Simulation summary

With SOGGA, we obtain for a scandium substitutional on titanium in TiNi<sub>2</sub>Si<sub>6</sub> (P-3m1) (substituted fraction x = 1/4) a substitution energy of -0.21 eV. Calculations on neutral interstitial tin in ZrSn<sub>3</sub>SSe<sub>7</sub> (P1) (24-atom simulation cell, with respect to the elemental phases) with DFT-LDA (remark: doubtful: it includes the strain energy of another functional's geometry) yield a defect formation enthalpy ΔH<sub>f</sub> of -0.85 eV. Calculations on neutral gallium on the platinum site (next to 2 Ga, 8 Pt and 2 Ti) in TiPt<sub>6</sub>Ga (P4/mmm) (simulation box of 32 atoms) with vdW-DF3-opt1 yield a density of states within about 0.4 eV of the Fermi energy of 0.367 states/eV per atom. Calculations on Cd3Hg2S3Se2 (C2) with PET-MAD-S 1.6 (machine-learned potential) yield a ΔH<sub>f</sub> of -0.57 eV/atom. Calculations on the neutral aluminum vacancy (next to 4 Al, 9 Co and 1 Cu) in Co<sub>3</sub>CuAl<sub>2</sub> (P4mm) (simulation box of 24 atoms) with GGA-PBEsol yield an average outward breathing displacement of the defect's nearest neighbours of -0.073 Å and a maximum change in position of a host atom of 0.202 Å. With r2SCAN meta-GGA, we obtain for a (110)-oriented surface of MgCo<sub>3</sub>Al<sub>2</sub> (P4/mmm) (8.1 Å thick) a density of states within about 0.2 eV of the Fermi energy of 0.517 states/eV per atom, a spin polarisation near the Fermi level of -30.57 % and a highest spin moment of any atom of 1.471 μ_B. With WC, we obtain for CsMnVCl<sub>6</sub> (P312) a calculated E<sub>gap</sub> of 0.00 eV. With SOGGA, we obtain for the neutral indium vacancy (site 2 of 3) in CaAg<sub>6</sub>In<sub>6</sub> (C2/m) (simulation box of 26 atoms) a density of states within about 0.4 eV of the Fermi energy of 0.371 states/eV per atom. With r2SCAN+D3(BJ), we obtain for a sheet of HfPt3Se8 (C2/m) (2 layers) a CBM depth below vacuum of 4.85 eV. Calculations on a bismuth substitutional on tellurium in Cs<sub>2</sub>TeOF<sub>4</sub> (Cmcm) (substituted fraction x = 1/4) with DD-r2SCANH yield a calculated energy gap between occupied and unoccupied states of 6.613 eV, a total spin magnetic moment of the cell of 1 μ_B and a highest spin moment of any atom of 0.914 μ_B. With HSE06 hybrid DFT, we obtain for a zirconium substitutional on tantalum in trirutile ZnTa<sub>2</sub>O<sub>6</sub> (substituted fraction x = 1/8) a calculated largest gap near E<sub>F</sub> of 4.396 eV and a calculated energy gap between occupied and unoccupied states of 0.000 eV. Experimentally, undoped ZnTa2O6 (Pbcn) has a band gap of 4.36 eV. With HISS, we obtain for LuSbI<sub>6</sub> (C2) a calculated minimum vertical band gap of 3.489 eV. Calculations on a slab cut parallel to the (11-20) plane of CsPtF<sub>6</sub> (thickness t ≈ 8 Å (ordered-cell indices)) with DFT-LDA yield a density of states within about 0.2 eV of the Fermi energy of 1.795 states/eV per atom. With GGA-PBEsol, we obtain for a (11-20)-oriented surface of CsNaHgF<sub>6</sub> (P312) (11.8 Å thick) a CBM depth below vacuum of 7.54 eV. Calculations on a (110)-oriented surface of MnCo<sub>2</sub>Ga<sub>8</sub> (Cmmm) (12.8 Å thick) with r2SCAN meta-GGA (remark: doubtful) yield a work function φ of 4.47 eV. Calculations on neutral zinc on the iron site (14-fold site) in Fe<sub>8</sub>Zn (I4/mmm) (supercell of 27 atoms, under zinc-rich conditions) with HSE06 hybrid DFT (remark: doubtful: it includes the strain energy of another functional's geometry) yield a defect formation enthalpy ΔH<sub>f</sub> of 0.34 eV. Calculations on a (11-20)-oriented surface of PtAu<sub>2</sub> (P-3m1) (5.7 Å thick) with HSE06 hybrid DFT (remark: doubtful: it includes the strain energy of another functional's geometry) yield a specific surface energy of 1.36 J m-2. Calculations on ilmenite-type CaSnO<sub>3</sub> with vdW-DF-cx yield a calculated largest gap near E<sub>F</sub> of 3.126 eV and a calculated energy gap between occupied and unoccupied states of 3.126 eV. Measurements on it find a band gap of 4.4 eV (powder, optical absorption). With PET-OMat-S (machine-learned potential), we obtain for FeRu<sub>5</sub>Sn<sub>6</sub> (C2/m) a ΔH<sub>f</sub> of -0.05 eV/atom. Calculations on Cs2V5O13 (I4mm) with PBEsol+U yield a calculated energy gap between occupied and unoccupied states of 1.288 eV. Calculations on Sr<sub>2</sub>CrTaO<sub>6</sub> (I4/m) with GW (G₀W₀@r2SCAN) (remark: not the ground state) yield a calculated largest gap near E<sub>F</sub> of 3.244 eV and a calculated energy gap between occupied and unoccupied states of 3.244 eV. With GGA-PBEsol, we obtain for a (11-20)-oriented surface of Cd<sub>2</sub>STe (R3m) (4.4 Å thick) an E<sub>vac</sub> − E<sub>VBM</sub> of 5.65 eV. Calculations on TiCoAl (I4mm) with GGA-PBEsol yield a density of states within about 0.4 eV of the Fermi energy of 0.940 states/eV per atom. Calculations on a (010)-oriented surface of BaCu<sub>2</sub>Te<sub>2</sub> (Pnma) (6.6 Å thick) with DFT-LDA yield an E<sub>vac</sub> − E<sub>VBM</sub> of 3.93 eV. With PET-MAD-S 1.6 (machine-learned potential), we obtain for CaZn<sub>2</sub>Si<sub>2</sub> (I4/mmm) a cell volume per atom of 17.8 Å³ per atom. With MACE-MPA-0 (machine-learned potential), we obtain for Ni<sub>2</sub>Zr<sub>2</sub>Ge<sub>3</sub> (Cmcm) a Voigt–Reuss–Hill shear modulus of 78.22 GPa, an aggregate Young's modulus Y (VRH) of 199.4 GPa, a polycrystalline Poisson's ratio ν (Hill average) of 0.275, a speed of sound (longitudinal, polycrystalline) of 5.713 km s⁻¹, a v<sub>t</sub> (polycrystal) of 3.183 km s⁻¹ and a Debye temperature derived from elastic moduli of 419.6 K. With EV93, we obtain for a (010)-oriented surface of V<sub>3</sub>Mo (Cmcm) (16.8 Å thick) a work function φ of 4.18 eV. With HISS, we obtain for a (10-10)-oriented surface of La<sub>2</sub>PdAl<sub>6</sub> (P-3m1) (10.5 Å thick) a density of states within about 0.2 eV of the Fermi energy of 0.335 states/eV per atom. Calculations on La<sub>2</sub>NiTiO<sub>6</sub> (R-3) with GGA-PBEsol (remark: not the ground state) yield a direction-averaged hole mass m<sub>h</sub> (harmonic mean) of 0.878 m_e and a highest spin moment of any atom of 1.532 μ_B. When La2NiTiO6 (P21/c) is measured, the ordered moment is 2.05 μB (for Ni, 1.5 K, neutron powder diffraction). Calculations on Er<sub>4</sub>Co<sub>4</sub>BC<sub>3</sub> (Fmmm) with GGA-PBEsol yield a magnetization M of 1.10 μ_B/atom. With GGA-PBEsol, we obtain for PtI<sub>3</sub> (P321) a cell volume per atom of 33.0 Å³ per atom. With PET-MAD-S 1.6 (machine-learned potential), we obtain for a zinc substitutional on thallium in ThTl<sub>2</sub>Au<sub>2</sub>Te<sub>4</sub> (C2/m) (substituted fraction x = 1/8) a substitution energy of 1.14 eV.